With revPBE, we obtain for CaCd2P2 in #164 a calculated smallest direct gap of 1.058 eV. Measurements on it find a band gap of 1.58 eV (powder, photoluminescence).
Calculations on galena (lead(II) sulfide) (at 3 GPa) with LAK yield a calculated smallest direct gap of 1.123 eV. Measurements on PbS (rocksalt, Fm-3m) at ambient pressure find a smallest direct gap of 0.41 eV (300 K, direct).
With DFT (LDA), we obtain for zincblende beryllium selenide (at 5 GPa) a calculated smallest direct gap of 4.837 eV. Measurements on BeSe (zincblende, F-43m) at ambient pressure find a smallest direct gap of 5.5 eV (direct gap at zone centre).
Calculations on MgCu2S2 in #139 with DFT-r2SCAN yield a calculated smallest direct gap of 0.716 eV.
With LAK, we obtain for KTaO3 in Pm-3m a calculated smallest direct gap of 3.483 eV. In the lab, it shows a smallest direct gap of 4.35 eV (single crystal, spectroscopic ellipsometry).
With HSEsol, we obtain for B3 beryllium telluride a calculated smallest direct gap of 4.471 eV. Measurements on it find a smallest direct gap of 4.2 eV.
With HSE06@PBE, we obtain for zincblende boron phosphide (-0.75% biaxial strain in the (110) plane) a calculated smallest direct gap of 4.239 eV. Experimentally, BP (F-43m) has a smallest direct gap of 4.25 eV (film, photo- and electroreflectance).
Calculations on tetragonal barium peroxide in #139 with HSE06@PBE yield a calculated smallest direct gap of 3.888 eV.
Calculations on wurtzite magnesium telluride with HSE06@PBE yield a calculated smallest direct gap of 3.285 eV. Experimentally, it has a band gap of 3.49 eV (β, wurtzite, direct).
With HSE06@PBE, we obtain for magnesite (MgCO3) in R-3c a calculated smallest direct gap of 7.672 eV.
Calculations on w-boron nitride in #186 (-3.6% biaxial strain in the (10-10) plane) with GW (G₀W₀@PBE) yield a calculated smallest direct gap of 9.683 eV. In the lab, BN (hexagonal (h-BN), P63/mmc) shows a smallest direct gap of 6.4 eV (film, 300 K, photocurrent spectroscopy).
With HSE06@PBE, we obtain for rocksalt sodium fluoride in #225 (+1% uniaxial strain along [111]) a calculated smallest direct gap of 8.403 eV. In experiments on unstrained NaF (Fm-3m), the band gap is 11.5 eV.
Calculations on InSc2N3 in #156 with DFT-HSE06 yield a calculated smallest direct gap of 2.740 eV.
With DFT-PBE, we obtain for ordered Mg0.5Zn0.5Se in #166 (+2.25% shear strain between [11-20] and [0001]) a calculated smallest direct gap of 0.614 eV.
Calculations on aluminum nitride (at 20 GPa) with PBE0 yield a calculated smallest direct gap of 7.065 eV. In the lab, AlN (2H, P63mc) at ambient pressure shows a band gap of 6.2 eV (300 K).
With DFT-PBEsol, we obtain for cristobalite-type boron phosphate a calculated smallest direct gap of 7.543 eV.
Calculations on rock-salt CaO in Fm-3m (+1.6% uniaxial strain along [111], other dimensions held) with GW (G₀W₀@PBE) yield a calculated smallest direct gap of 6.369 eV. In experiments on unstrained CaO (NaCl type, Fm-3m), the smallest direct gap is 6.88 eV (single crystal, 2 K, direct gap at X point).
With GW (G₀W₀@PBE), we obtain for brucite MgH2O2 in P-3m1 (at 1.5 GPa) a calculated smallest direct gap of 7.759 eV.
With DFT-r2SCAN, we obtain for scheelite-type barium molybdate in #88 (at 12 GPa) a calculated smallest direct gap of 4.385 eV. Experiment gives BaMoO4 (scheelite, I41/a) at ambient pressure an optical gap of 4.47 eV (powder, ball-milled 30 min at 850 rpm, crystallite size 27 nm, UV-Vis absorption).
With GW (G₀W₀@PBE), we obtain for C in Fd-3m (-1.6% biaxial strain in the (001) plane) a calculated smallest direct gap of 7.260 eV. In experiments on unstrained C (diamond, Fd-3m), the smallest direct gap is 7.4 eV (298 K).
Calculations on ordered Sn0.25Si0.75 in #42 (+0.5% biaxial strain in the (001) plane) with DFT (LDA) (remark: doubtful: the gap is so narrow that the bands may be crossed or inverted) yield a calculated smallest direct gap of 0.279 eV.
With HSE06@PBE, we obtain for zinc selenide (-1% biaxial strain in the (001) plane) a calculated smallest direct gap of 2.401 eV. As measured, unstrained ZnSe (F-43m) has a band gap of 2.7 eV (bulk).
With GW (G₀W₀@PBE), we obtain for brucite-type H2CdO2 (-2.4% biaxial strain in the (0001) plane, other dimensions held) a calculated smallest direct gap of 3.955 eV.
With DFT (LDA), we obtain for ordered Mg0.5Zn0.5O in #187 (+2% biaxial strain in the (0001) plane, other dimensions held) a calculated smallest direct gap of 2.000 eV. Experiment gives Mg0.5Zn0.5O (alloy, P63mc) a band gap of 4.5 eV (film).